α-copper(II) orthovanadate [#2], double counting: following, kelvin: 600 by r2SCAN+DMFT at 600 K, paramagnetic => largest screened local moment along one axis from paramagnetic DMFT 0.84 μB, largest equal-time local moment along one axis in DMFT 0.94 μB
high-temperature germanium(IV) sulfide by a photodiode's simulation (drift-diffusion, with HSE06's gap and AMSET on r2SCAN's bands) => photodiode cut-off frequency 0.55 GHz, bandwidth × quantum efficiency 0.08 GHz, J_sat 91.0 A/cm², QE at 355 nm 15 %
HfRu [#227] by G0W0 from r2SCAN => G0W0 electron lifetime at 2 eV 6.3 fs, λ_IMFP of electrons at an energy of 2 eV (G0W0) 2.3 nm, λ_IMFP of electrons at an energy of 5 eV (G0W0) 0.8 nm, G0W0 quasiparticle lifetime of holes 2 eV below the Fermi level 4.1 fs, G0W0 hole inelastic mean free path at 2 eV 1.5 nm
TmMn₂O₅ [#55] by r²SCAN (remark: 4f moments left out) => magnetic moment per atom 0.00 μB per atom
Mg2RuSi2 [C2/m] by r2SCAN+rVV10 => modulus of rigidity 48 GPa, Young modulus 125 GPa
Pt [Fm-3m] by r²SCAN => magnetic moment per atom 0.00 μB per atom
Cd₅TeS₄ [#82], temperature: 600, bands: hse06, carriers: electrons, doping: 19 by AMSET without the carriers' screening of phonons (r2SCAN's bands fitted to HSE06's, with spin-orbit coupling) => AMSET-calculated electron mobility μe at 600 K 104 cm²/Vs, μe (AMSET, 600 K, second-best axis) 105 cm²/Vs, POP share of the total electron scattering rate at 600 K (pure crystal) 95 %, electron POP scattering rate at 600 K (undoped crystal) 95.7 per ps, AMSET carrier mobility at an n-type doping level of 10¹⁹ cm⁻³ and T = 600 K 80 cm²/Vs, electron conductivity σn at 600 K (10¹⁹ electrons/cm³, AMSET) 128 S/cm
BaCaMgP₂ [#156] by HSE => volume per atom 28.0 A^3/atom
TbNi2Ir3 [P6/mmm], (11-21) surface, no spin by r²SCAN => electron work function 4.66 eV
Zr4Fe4Si7 [I4/mmm] by r²SCAN => volume per atom 14.3 A^3/atom; vs lab value: volume 14.46 Å³/atom (diffraction)
Heusler MgNi₂Sb by Ziman's formula (on r2SCAN's electron-phonon coupling, with PBEsol's spin-orbit correction) => temperature coefficient of the phonon-limited resistivity at 300 K (r2SCAN, with any spin-orbit correction) 0.345 % per K
HfZr₂Se₆ [#164], (0001) face by r2SCAN+rVV10 => valence band maximum below the vacuum level 5.94 eV
Hf₂NS [#194] by r²SCAN => magnetic moment per atom 0.00 μB per atom
copper(I) arsenide [#221], (111) face by r²SCAN => electron work function 4.68 eV
NdFe₂P₂ [#139] by r²SCAN (remark: 4f moments left out) => maximum on-site magnetic moment 2.27 μB, saturation magnetization 0.00 T, spin polarization ratio at the Fermi energy (absolute value) 0.00 %, energy of the lowest non-ferromagnetic order relative to the ferromagnetic state -48 meV per magnetic atom
MgHg₃S₄ [#215] by r2SCAN's bands fitted to HSE06's (with spin-orbit coupling) => Eg of the adopted band structure in HSE06 with spin-orbit interaction 1.36 eV
Ca2AgSi3 [Fmmm] by r²SCAN => r2SCAN square-wire resistivity ρ (w = 8 nm, T = 300 K, any SOC correction included) 85.7 μΩ·cm, electron transport relaxation time τtr at 300 K (Drude model, r2SCAN, incl. any SOC correction) 28.2 fs, electrical resistivity due to phonon scattering at 77 K in the Ziman approximation, using r2SCAN with any correction for spin-orbit interaction 6.33 μΩ·cm, plasma frequency (r2SCAN, with any SOC correction) 1.93 eV, temperature coefficient of the phonon-limited resistivity at 300 K (r2SCAN, with any spin-orbit correction) 0.383 % per K, ρ_max/ρ_min over crystal directions 2.38
cristobalite-type boron orthophosphate [#82] by r2SCAN0 (remark: without LO-TO splitting) => highest-frequency Γ mode without LO–TO splitting 1175 cm-1
Ta₅B₆ [#65] by r²SCAN => principal plasma energy ratio ħω_p,mid/ħω_p,max 0.96, solar absorption efficiency of a flat surface 40 %, visible light transmission (VLT) at 10 nm film thickness 24.4 %, localized surface plasmon resonance quality factor −ε1/ε2 at 555 nm 0.01, reflectance (555 nm) 52 %, 555 nm reflectivity contrast between light polarizations 5 points
tetragonal barium dioxide by r²SCAN => density ρ 5.65 g cm⁻³, energy above the convex hull of competing phases -208 meV atom⁻¹, cohesive energy Ec 4.66 eV per atom; vs lab value: density 5.43 g/cm³ (tetragonal)
Zr₅Al₃ [#140], (301) face by r²SCAN => surface formation energy 1.89 J/m2
Ta₅Sb₄ [#87] by r2SCAN+rVV10 => formation enthalpy -0.22 eV per atom
La₄Pt₃Zn [#25] by r²SCAN => volume per atom 25.9 A^3/atom
AlSe [R3m] by r²SCAN => average electron effective mass 0.45 m_e